First-principles data

PBEsol run on rhombohedral MgAl2O4 (space group R3m), aluminum-site germanium (6-fold site), 12.5% Ge doping finished: cell parameter a = 5.759 Å, c lattice constant = 14.21 Å, ⟨d⟩ from the doped site to its 6 NNs = 2.059 Å, atomic volume change ΔΩ/Ω0 = 2.895 %
PBEsol run on tetragonal Ir2Pd (space group I4/mmm), iridium-site nickel, (001)-oriented, in-plane biaxial strain of -0.8%, 1 of 18 sites doped finished: cell parameter a = 2.699 Å, c lattice constant = 11.59 Å, ⟨d⟩ from the doped site to its 12 NNs = 2.678 Å, atomic volume change ΔΩ/Ω0 = -0.482 %
PBEsol run on rhombohedral ordered AlP0.6As0.4 (space group R3m) finished: cell parameter a = 3.928 Å, c lattice constant = 48.08 Å
PBE+D3(BJ) run on orthorhombic SnO (space group Pmn21) finished: cell parameter a = 3.358 Å, lattice constant b = 5.731 Å, c lattice constant = 3.872 Å, ρ = 6.002 g/cm3, mean nearest-neighbour distance = 2.153 Å, mean interlayer distance = 5.731 Å [measured: SnO (cubic or tetragonal): density 6.446 g/cm³]
PBE run on rhombohedral Au2CdHfSn2 (space group R3m) finished: cell parameter a = 4.597 Å, c lattice constant = 23.23 Å
PBEsol run on orthorhombic ordered Cd0.5Zn0.5O (space group Pmn21) finished: cell parameter a = 3.383 Å, lattice constant b = 6.102 Å, c lattice constant = 5.319 Å, ρ = 6.346 g/cm3, mean nearest-neighbour distance = 2.018 Å, shortest interatomic distance = 1.950 Å
PBEsol run on tetragonal TiTaNbC3 (space group I4mm) finished: cell parameter a = 3.115 Å, c lattice constant = 13.19 Å
LDA run on rhombohedral TaNbCN (space group R3m), carbon-site boron, 1 out of 7 finished: cell parameter a = 3.118 Å, c lattice constant = 15.31 Å, ⟨d⟩ from the doped site to its 6 NNs = 2.179 Å, atomic volume change ΔΩ/Ω0 = 0.492 %
PBEsol run on orthorhombic SnPb3S4 (space group Cmmm) finished: cell parameter a = 8.294 Å, lattice constant b = 11.72 Å, c lattice constant = 4.145 Å
r2SCAN+D3(BJ) run on BiSeI (space group Pnma) finished: cell parameter a = 8.813 Å, lattice constant b = 4.231 Å, c lattice constant = 10.69 Å [measured: a = 8.707, b = 4.22, c = 10.584 Å (on the paper's own axes)]
PBEsol run on C54-TiSi2 finished: cell parameter a = 4.764 Å, lattice constant b = 8.180 Å, c lattice constant = 8.522 Å, ρ = 4.161 g/cm3, mean nearest-neighbour distance = 2.528 Å, shortest interatomic distance = 2.521 Å [measured: a = 4.8, b = 8.268, c = 8.552 Å (diffraction, on the paper's own axes), density 4.126 g/cm³ (C54, X-ray)]
PBE+D3(BJ) run on trigonal Hf2ZrS3Se3 (space group P3m1), zirconium-site yttrium, 1 out of 4 finished: cell parameter a = 3.686 Å, c lattice constant = 17.64 Å, ⟨d⟩ from the doped site to its 6 NNs = 2.719 Å, atomic volume change ΔΩ/Ω0 = 0.238 %
r2SCAN run on orthorhombic K3AuGe4 (space group Pmmn) finished: cell parameter a = 6.689 Å, lattice constant b = 11.89 Å, c lattice constant = 6.098 Å [measured: a = 6.655, b = 11.911, c = 6.081 Å (diffraction, on the paper's own axes)]
r2SCAN run on GeSb2Te4, ultrathin sheet finished: cell parameter a = 4.243 Å, height difference Δz between the highest and lowest atoms = 11.13 Å
PBEsol run on cubic MnZn (space group Pm-3m), manganese-site nickel, 6.25% Ni doping finished: cell parameter a = 2.929 Å, ⟨d⟩ from the doped site to its 8 NNs = 2.498 Å, atomic volume change ΔΩ/Ω0 = -0.766 %
r2SCAN run on enargite-type Cu3PSe4 finished: cell parameter a = 7.676 Å, lattice constant b = 6.668 Å, c lattice constant = 6.375 Å [measured: a = 7.685, b = 6.656, c = 6.377 Å (diffraction, on the paper's own axes)]
PBE run on orthorhombic ordered Si0.5Ge0.5 (space group Pmm2) finished: cell parameter a = 3.970 Å, lattice constant b = 7.930 Å, c lattice constant = 5.613 Å
r2SCAN+D3(BJ) run on trigonal ordered HfS0.5Se1.5 (space group P-3m1) finished: cell parameter a = 7.420 Å, c lattice constant = 6.147 Å
PBE run on tetragonal ordered Ba0.5Sr0.5O (space group P4/mmm), barium-site yttrium, 1 out of 8 finished: cell parameter a = 3.795 Å, c lattice constant = 5.372 Å, ⟨d⟩ from the doped site to its 6 NNs = 2.385 Å, atomic volume change ΔΩ/Ω0 = -3.519 %
PBE+D3(BJ) run on CdI2-type MgBr2, at a (0001) biaxial strain of -0.5% finished: cell parameter a = 3.795 Å, c lattice constant = 6.287 Å [measured: unstrained MgBr2 (CdI2 type, P-3m1): a = 3.815 Å]
r2SCAN run on ordered Sn0.5Ge0.5Bi2Se4, ultrathin sheet finished: cell parameter a = 4.105 Å, lattice constant b = 7.109 Å, height difference Δz between the highest and lowest atoms = 10.97 Å
r2SCAN run on B2 CaHg, mercury-site aluminum, 1 out of 16 finished: cell parameter a = 3.758 Å, ⟨d⟩ from the doped site to its 8 NNs = 3.265 Å, atomic volume change ΔΩ/Ω0 = -0.062 %
rev-vdW-DF2 run on monoclinic CdMnCl4 (space group C2/m) finished: cell parameter a = 11.80 Å, lattice constant b = 3.752 Å, c lattice constant = 6.540 Å, ρ = 3.608 g/cm3, mean nearest-neighbour distance = 2.559 Å, conventional-cell β = 100.6 deg
PBEsol run on LiCl, (110)-cut slab, ~7 Å thick finished: cell parameter a = 3.580 Å, lattice constant b = 5.064 Å, mean nearest-neighbour distance = 2.365 Å, height difference Δz between the highest and lowest atoms = 5.495 Å
LDA run on orthorhombic YSc2InN4 (space group Pmmm) finished: cell parameter a = 3.252 Å, lattice constant b = 4.636 Å, c lattice constant = 6.415 Å, ρ = 6.005 g/cm3, mean nearest-neighbour distance = 2.274 Å, mean interatomic distance between indium and its 6 nearest neighbouring atoms = 2.286 Å
PBEsol run on hexagonal NbMoB4 (space group P6/mmm) finished: cell parameter a = 3.075 Å, c lattice constant = 6.477 Å
PBE run on δ′-Ti2N finished: cell parameter a = 4.151 Å, c lattice constant = 8.876 Å, ρ = 4.766 g/cm3, mean nearest-neighbour distance = 2.054 Å, shortest interatomic distance = 2.054 Å [measured: a = 4.198, c = 8.591 Å (delta', ThSi2 type, 298 K, composition about 38 at.% N); Ti2N (P42/mnm): density 4.913 g/cm³ (X-ray density)]
PBEsol run on ZnSiO3 (space group C2/m) finished: cell parameter a = 12.19 Å, lattice constant b = 2.818 Å, c lattice constant = 5.723 Å, ρ = 4.958 g/cm3, mean nearest-neighbour distance = 1.764 Å, conventional-cell β = 105.4 deg [measured: ZnSiO3 (ilmenite, R-3): density 5.253 g/cm³ (X-ray density, powder X-ray diffraction)]
PBE run on rhombohedral CoFe (space group R-3m) finished: cell parameter a = 2.538 Å, c lattice constant = 12.26 Å, ρ = 8.364 g/cm3, mean nearest-neighbour distance = 2.514 Å, shortest interatomic distance = 2.514 Å [measured: CoFe (phase not stated): density 8.3 g/cm³ (Permendur, nominal 50% Co)]
PBE run on orthorhombic ordered Ta0.5Nb0.5As0.5P0.5 (space group Pmm2), niobium-site titanium (next to 6 P), 12.5% Ti doping finished: cell parameter a = 3.392 Å, lattice constant b = 3.401 Å, c lattice constant = 11.63 Å, ⟨d⟩ from the doped site to its 6 NNs = 2.546 Å, atomic volume change ΔΩ/Ω0 = -0.107 %
PBEsol run on hexagonal Pt2Bi3 (space group P63/mmc) finished: cell parameter a = 4.640 Å, c lattice constant = 13.12 Å
PBEsol run on orthorhombic GeSi4C (space group Imm2) finished: cell parameter a = 3.594 Å, lattice constant b = 3.599 Å, c lattice constant = 15.54 Å, ρ = 3.255 g/cm3, mean nearest-neighbour distance = 2.173 Å, shortest interatomic distance = 2.042 Å